Computed values

We ran r²SCAN on Y9Sb7O24 in Cmm2 and found that its mean atomic volume is 15.4 A^3/atom.

We ran r2SCAN+rVV10 on AuSnF3 in P21 and found that its mean atomic volume is 15.5 A^3/atom.

When Sn2GeO6 in P4_222 is calculated with r2SCAN+rVV10, the mean atomic volume is 12.6 A^3/atom.

When Rb2MnBrCl6 in C2/m is calculated with HSE, the mean atomic volume is 31.9 A^3/atom.

We ran r2SCAN+rVV10 on Ni2ZrTe3 in P21/m and found that its mean atomic volume is 23.9 A^3/atom.

When Sr2RuIO6 in P-1 is calculated with r²SCAN, the mean atomic volume is 15.6 A^3/atom.

We ran r²SCAN on PdHf2O6 in Pbcn and found that its mean atomic volume is 11.7 A^3/atom.

We ran r²SCAN on Sr2Ge3 in P4_12_12 and found that its mean atomic volume is 28.6 A^3/atom.

As measured, ScN (Fm-3m) has a volume of 11.39 Å³/atom (diffraction). We ran r²SCAN on B1 ScN and found that its mean atomic volume is 11.4 A^3/atom.

We ran r2SCAN+U on CuCd4O5 in P-1 and found that its mean atomic volume is 12.4 A^3/atom.

We ran r²SCAN on CuMgOF2 in P1 and found that its mean atomic volume is 10.9 A^3/atom.

We ran r²SCAN on Sc16RuGa6Al8Si in Fm-3m and found that its mean atomic volume is 18.6 A^3/atom.